First-principles data

At the r²SCAN+rVV10 with HSE06 band edges level, the MoO3/SnS2 vdW heterojunction shows an Ec(MoO3) - Ec(SnS2) of -1.69 eV.
At the r²SCAN+rVV10 with HSE06 band edges level, the Fm-3m BaO (100)/Pm-3m CsBr (100) interface shows an Ev(BaO) - Ev(CsBr) of 0.775 eV and an Ec(BaO) - Ec(CsBr) of -1.56 eV.
At the r²SCAN+rVV10 with HSE06 band edges level, the Fm-3m KBr (110)/F-43m InSb (110) interface, fit 2 shows an Ev(KBr) - Ev(InSb) of -3.35 eV and an Ec(KBr) - Ec(InSb) of 2.07 eV.
According to r²SCAN+rVV10, Fm-3m Pt(100) on Fm-3m CaS(100) has a d_min (film–substrate) of 2.38 angstrom and an interfacial dipole of 2.45 eV.
According to r²SCAN+rVV10, C2 N1 Y6 [C2/m] has a bulk modulus of 71 GPa.
At the r²SCAN level, theta-TaN [P-6m2] shows an average volume per atom of 10.8 Å³/atom. As measured, TaN (P-6m2) has a volume of 10.78 Å³/atom (diffraction).
According to r²SCAN, Zr3NbO [Pm-3m] (remark: the crystal is unstable) has an energy released on reaction with solid magnesium of 0.12 eV per Mg atom.
At the r²SCAN+rVV10 level, Pm-3m ScAl3 (100)/Fm-3m LiF (100) (remark: this method failed a lab check: work of separation) shows a work of separation of 0.581 J/m2.
According to r²SCAN+rVV10, Fm-3m NaCl (110)/I-42d CuInS2 (110) has a work of separation of 0.692 J/m2, a d_min (film–substrate) of 2.57 angstrom and an interfacial dipole of -1.18 eV.
According to r²SCAN+rVV10, Pm-3m PrCd (110)/F-43m AlSb (110) (remark: this method failed a lab check: work of separation) has a work of separation of 1.54 J/m2.
At the r²SCAN+rVV10 with HSE06 band edges level, the I4/mcm SrS2 (001)/C2/m Ga2O3 (100) interface shows an Ev(SrS2) - Ev(Ga2O3) of 1.01 eV and an Ec(SrS2) - Ec(Ga2O3) of -0.778 eV.
According to r²SCAN+rVV10 with HSE06 band edges, the Pca21 HfO2 (100)/Fm-3m BaS (100) interface has an Ev(HfO2) - Ev(BaS) of -2.05 eV and an Ec(HfO2) - Ec(BaS) of 0.921 eV.
At the r²SCAN+rVV10 with HSE06 band edges level, a Fm-3m Ir (100) contact to I41/a BaWO4 (001) (remark: this method failed a lab check: a barrier's change between two metals on one substrate) shows a ΦBn of 2.12 eV and a ΦBp of 4.10 eV.
At the HSE level, As2 Be1 Ge1 [I-42d] shows a calculated direct gap Eg^dir of 1.71 eV.
According to r²SCAN, Cd3 Ge1 O5 [P21] has a total magnetic moment per atom of 0.00 μB per atom.
According to r²SCAN+rVV10, Pnma CoB(001) on Pnma GdGaO3(110) has a d_min (film–substrate) of 1.37 angstrom and an interfacial dipole of 0.00827 eV.